Calculated properties

MgGeN2 (R-3m) | GGA-PBE | electron band mass: 0.40 m_0
hexagonal ReB₂ (P6₃/mmc), under 16 GPa | GGA-PBEsol | ρ(300 K): 4.8 μΩ cm
Na₄Cl₃F (Pm3̄m) | PET-OMat-S (machine-learned potential) | V/N: 21.0 Å³/atom
MgCu2-type ZrZn₂ | r²SCAN | V/N: 16.5 Å³/atom [lab value: volume = 16.86 Å³/atom (diffraction)]
L12 HfRh₃, under biaxial strain of -2.4% in the (001) plane | MACE-MPA-0 (machine-learned potential) | V/N: 15.1 Å³/atom [lab value: unstrained HfRh3 (Pm-3m): volume = 14.96 Å³/atom (diffraction)]
rock salt LiF, under 3 GPa | GW (G₀W₀@PBE) | computed electronic band gap: 14.22 eV [lab value: LiF (Fm-3m) at ambient pressure: band gap = 13.7 eV (single crystal, direct)]
dolomite-type CdMgC₂O₆ (R3̄) | GGA-PBE | V/N: 10.7 Å³/atom [lab value: volume = 10.30 Å³/atom (diffraction)]
alpha-LiMgP | HSE | computed electronic band gap: 2.16 eV [lab value: band gap = 2.43 eV (optical)]